First-principles data

When Ga substituting for Al (site 5 of 5) in WMoAl10 (P312) (1 in 30) is calculated with GGA-PBEsol, the electronic DOS in a window of about ±0.4 eV centered on the Fermi energy is 0.198 states/eV per atom. When a (110)-oriented surface of GeSiO4 (I41md) (4.3 Å film) is calculated with PBEsol+D3(BJ), the ionization potential (IP) is 8.58 eV. We ran GGA-PBEsol on HfCdAs2O8 (I-4m2) and found that its electron effective mass m* is 0.36 m0. We ran HSEsol on MgHgZn2Te4 (P-4m2) and found that its computed largest energy gap near the Fermi level is 1.387 eV and its computed energy gap between occupied and unoccupied states is 1.387 eV. We ran revPBE on the (101) surface of LaCuSbO (P4/nmm) (7.6 Å film) and found that its γ_surf is 0.66 J/m^2. We ran GGA-PBE on a (11-20)-oriented surface of PtFeSi4 (R-3m) (7.6 Å film) (remark: doubtful) and found that its electronic DOS in a window of about ±0.2 eV centered on the Fermi energy is 0.516 states/eV per atom. When InB3P2Sb2 (R3m) is calculated with GGA-PBE, the volume is 18.5 Å³/atom. We ran GGA-PBEsol on a N substitutional on O (site 2 of 3) in theta-Al2O3 (C2/m) (16.7% N) and found that its a-axis length is 12.13 Å, its lattice parameter b is 2.961 Å, its unit-cell edge length c is 5.567 Å, its ⟨dNN⟩ (dopant site, 3-fold coordination) is 1.851 Å and its atomic volume change ΔΩ/Ω0 is 2.835 %. When SrHfTaNbO8 (Cm) is calculated with revPBE (remark: doubtful: it includes the strain energy of another functional's geometry), the heat of formation is -2.84 eV/atom. We ran MACE-MPA-0 (machine-learned potential) on CaCu5-type Pt5Sr and found that its heat of formation is -0.55 eV/atom. We ran r2SCAN meta-GGA on ZrHfC2 (R-3m) and found that its a-axis length is 3.306 Å and its unit-cell edge length c is 16.20 Å. When AlGa2SbAs2 (Imm2) is calculated with PBE+D3(BJ) (remark: doubtful: it includes the strain energy of another functional's geometry), the heat of formation is -0.22 eV/atom. We ran PBE+D3(BJ) on a nanosheet of MoW2S3Se3 (Cm) (1 layer) (remark: doubtful) and found that its electron affinity is 3.58 eV. When the (11-20) surface of Pb2SnSSe2 (P3m1) (8.6 Å film) is calculated with DFT-LDA (remark: doubtful: it includes the strain energy of another functional's geometry), the γ_surf is 0.39 J/m^2. When a nanosheet of Ga3AlTeSeS2 is calculated with HSE06@PBE (remark: doubtful), the electron affinity is 3.73 eV. When a nanosheet of PtSnS2Se2 (Pm) (2 layers) is calculated with PET-MAD-S 1.6+D3(BJ) (machine-learned potential), the cleavage energy Ecl is 0.39 J/m^2. When a (001)-oriented surface of In2Ni3Sb2 (C2/m) (10.3 Å film) is calculated with GGA-PBE, the WF is 4.46 eV. When a (100)-oriented surface of SnInCu2Au2 (I4mm) (8.0 Å film) is calculated with GGA-PBEsol, the ⟨dNN⟩ is 2.640 Å, the vertical distance between the film's topmost and bottommost nuclei is 6.019 Å and the shortest interatomic distance is 2.522 Å. When rocksalt PbSe is calculated with GGA-PBE, the volume is 30.0 Å³/atom. When it is measured, the volume is 28.45 Å³/atom (120 K, diffraction). We ran r2SCAN meta-GGA on the (010) surface of Ga3AlN3P (Cm) (5.0 Å film) and found that its ⟨dNN⟩ is 1.926 Å, its vertical distance between the film's topmost and bottommost nuclei is 4.374 Å and its shortest interatomic distance is 1.825 Å. When NiCoFe (I4mm) is calculated with MEAM (force field), the bulk modulus is 193 GPa. In experiments on NiCoFe (alloy, Fm-3m), the bulk modulus is 177 GPa (from single-crystal sound velocities). When a (001)-oriented surface of SrSi2 (P4332) (4.9 Å film) is calculated with BLYP+D3(BJ), the WF is 2.61 eV. We ran PET-OMat-S (machine-learned potential) on the (100) surface of Ga3As2Sb (Imm2) (8.3 Å film) and found that its γ_surf is 0.48 J/m^2. We ran GGA-PBE on AlCuPt2 (P4/mmm) and found that its electronic DOS in a window of about ±0.4 eV centered on the Fermi energy is 0.206 states/eV per atom.